DFT results

TiWGe (space group I4mm)
functional: r2SCAN
enthalpy of formation: -0.21 eV per atom

CsRbCdSnCl6 (space group R3)
functional: PET-MAD-S 1.6 (machine-learned potential)
enthalpy of formation: -1.71 eV per atom

TaNb5Ir2 (space group I4/mmm)
functional: HSE06
enthalpy of formation: -0.34 eV per atom

Li2Nb2Se3Te (space group P3m1)
functional: MS2
enthalpy of formation: -1.03 eV per atom

ZrSiSb2 (space group Amm2)
functional: LDA
remark: doubtful: it includes the strain energy of another functional's geometry
enthalpy of formation: -0.46 eV per atom

SnPt2S2Te4 (space group C2/m)
functional: rVV10
enthalpy of formation: -0.37 eV per atom

Hf4AlN2Te (space group P-6m2)
functional: PBEsol
enthalpy of formation: -1.10 eV per atom

Na2GeMoN4 (space group I-4)
functional: r2SCAN+D3(BJ)-ATM
enthalpy of formation: -0.48 eV per atom

Zr3Sc3Ru2Pt4 (space group I4/mmm)
functional: PBEsol
enthalpy of formation: -0.94 eV per atom

MgY2O4 (space group Cmce)
functional: r2SCAN
enthalpy of formation: -3.48 eV per atom

Ti3SSe3Te2 (space group P3m1)
functional: BEEF-vdW
enthalpy of formation: -1.00 eV per atom

HfTi2Pt4P4 (space group I-42m)
functional: r2SCAN
enthalpy of formation: -0.87 eV per atom

TiSiC2 (space group P3m1)
functional: OFR2
enthalpy of formation: -0.21 eV per atom

Ba2Se2S (space group P-1)
functional: r2SCAN
enthalpy of formation: -1.84 eV per atom

Fr2CsK3Br6 (space group C2/m)
functional: PET-MAD-S 1.6 (machine-learned potential)
enthalpy of formation: -2.04 eV per atom

matlockite (PbFCl) (space group P4/nmm)
functional: r2SCAN+SOC
enthalpy of formation: -1.92 eV per atom
experiment: formation enthalpy -534 kJ/mol (tetragonal)

Hg3Pb2Se5 (space group R3m)
functional: r2SCAN
enthalpy of formation: -0.32 eV per atom

BaCdF4 (space group Cmc21)
functional: WC
enthalpy of formation: -3.24 eV per atom

Y2H2SOSe2 (space group Pm)
functional: r2SCAN+D3(BJ)
remark: doubtful: it includes the strain energy of another functional's geometry
enthalpy of formation: -1.78 eV per atom

MgZn4Se3Te2 (space group Cm)
functional: HSE06
enthalpy of formation: -0.86 eV per atom

LaY2LuO6 (space group P3m1)
functional: r2SCAN+D3(BJ)
enthalpy of formation: -3.80 eV per atom

Rb2BeCdAs2 (space group P-4m2)
functional: MS2
remark: doubtful: it includes the strain energy of another functional's geometry
enthalpy of formation: -0.28 eV per atom

Co2MnAl (space group P4/mmm)
functional: SevenNet-0 (machine-learned potential)
enthalpy of formation: -0.33 eV per atom
experiment: Co2MnAl (alloy, Pm-3m): formation enthalpy -110.4 kJ/mol (298 K, high-temperature direct synthesis calorimetry)

Mg3Te2Se (space group Immm)
functional: SevenNet-0 (machine-learned potential)
enthalpy of formation: -0.94 eV per atom